DFT results

At the DFT-HSE06 level, Zn4TeSe3 (R3m) shows a calculated minimum direct band gap of 1.48 eV. According to r2SCANh, LaGaTe2 (R-3m) has a calculated minimum direct band gap of 2.08 eV, a calculated band gap with SOC of 1.07 eV, a ρ_calc of 5.52 g/cm^3 and a signed distance to the hull of all other phases (positive above) of 145 meV per atom. According to DFT-HSE06, HfSrGeO5 (No. 15) has a calculated minimum direct band gap of 5.51 eV. According to DFT-HSE06, Sc2MgTe4 (No. 12) has a calculated minimum direct band gap of 1.35 eV, a ρ_calc of 5.10 g/cm^3 and a signed distance to the hull of all other phases (positive above) of 1 meV per atom. At the DFT-HSE06 level, FeCa2O3Br (No. 129) shows a calculated minimum direct band gap of 3.91 eV and a calculated band gap with SOC of 3.87 eV. At the DFT-HSE06 level, Cr3Mn2O12 (No. 14) shows a calculated minimum direct band gap of 2.35 eV. At the DFT-HSE06 level, sodium germanate (No. 19) shows a calculated minimum direct band gap of 4.69 eV, a ρ_calc of 3.23 g/cm^3 and a signed distance to the hull of all other phases (positive above) of 67 meV per atom. As measured, Na2GeO3 (Cmc21) has a density of 3.31 g/cm³ (295 K). According to DFT-HSE06, As2Te2Se (No. 166) has a calculated minimum direct band gap of 0.90 eV. At the DFT-HSE06 level, InAc3S6 (No. 36) shows a calculated minimum direct band gap of 3.47 eV. At the DFT-HSE06 level, Y4C7 (No. 14) shows a calculated minimum direct band gap of 1.24 eV, a calculated band gap with SOC of 1.19 eV, a ρ_calc of 4.62 g/cm^3 and a signed distance to the hull of all other phases (positive above) of -34 meV per atom. According to DFT-HSE06, Rb2Te3 (No. 62) has a calculated minimum direct band gap of 1.63 eV. At the DFT-HSE06 level, Ti4CaO9 (No. 85) shows a calculated minimum direct band gap of 4.26 eV. According to DFT-HSE06, spinel cadmium thioaluminate (No. 227) has a calculated minimum direct band gap of 3.54 eV. As measured, CdAl2S4 (tetragonal, I-4) has a band gap of 4.2 eV (approximate). At the DFT-HSE06 level, K2Pd3Se4 (Fddd) shows a calculated minimum direct band gap of 1.62 eV. According to DFT-HSE06, AlInCu2Se2S2 (No. 1) has a calculated minimum direct band gap of 1.76 eV. According to DFT-HSE06, In2TeS2 (No. 109) has a calculated minimum direct band gap of 2.50 eV. According to DFT-HSE06, Ir2Sr3O9 (No. 167) has a calculated minimum direct band gap of 2.24 eV and a calculated band gap with SOC of 1.96 eV. According to DFT-HSE06, LuCs3I6 (No. 5) has a calculated minimum direct band gap of 4.87 eV and a calculated band gap with SOC of 4.57 eV. According to DFT-HSE06, Be2MgSe3 (No. 36) has a calculated minimum direct band gap of 4.43 eV. At the DFT-HSE06 level, (NO2)SbF6 (Cmmm) shows a calculated minimum direct band gap of 5.82 eV. According to DFT-HSE06, ZnCu2SiTeS3 (No. 31) has a calculated minimum direct band gap of 1.84 eV. According to DFT-HSE06, tetradymite-type Sb2Te2Se (R-3m) has a calculated minimum direct band gap of 0.36 eV. When Sb2Te2Se (R-3m) is measured, the band gap is 0.34 eV (296 K, optical transmission). At the DFT-HSE06 level, BaLi2GeTe4 (No. 121) shows a calculated minimum direct band gap of 0.95 eV and a calculated band gap with SOC of 0.95 eV. At the DFT-HSE06 level, Nb2Hg2O7 pyrochlore shows a calculated minimum direct band gap of 2.63 eV.